Calculated properties

Formula & Space group & System & Method & Result & observed \\
\hline
NiTeSe (11-20) surface & P3m1, No. 156 & 9.3 Å thick film & DFT-PBEsol & N(E) within ~0.2 eV of E_F 0.508 states/eV per atom & - \\
SnSSe & P2/m & sheet, 3 layers & PBE0 & computed bandgap energy 2.1 eV & SnSSe (alloy, P-3m1): band gap 1.59 eV (nanostructure, diffuse reflectance) \\
Sn4S5Se3 & R3m & neutral Se vacancy, 24-atom cell, from the pure elements & DFT (r2SCAN) & ΔE_f 1.7 eV & - \\
kappa-AlFe3C & - & - & SevenNet-l3i5 (machine-learned potential) & mean atomic volume 11 A^3/atom & - \\
barium lanthanum gallium oxide (BaLaGaO4) & P212121, No. 19 & point defect Cd_Ga, 1 out of 4 & PBE+D3(BJ) & M_tot per cell 1 μB; maximum local spin moment 0.158 μB & - \\
hafnium zirconium titanium nitride (HfZrTiN3) & C2, No. 5 & point defect S_N (site 3 of 3), 1 out of 15 & SevenNet-0 (machine-learned potential) & ΔE_sub 1.7 eV & - \\
MgCdI4 & - & sheet & revTPSS & E_vac − E_CBM 4.0 eV & - \\
Ag2ZnSiSO3 & Pc & - & DFT-PBEsol & E_f -1.2 eV per atom & - \\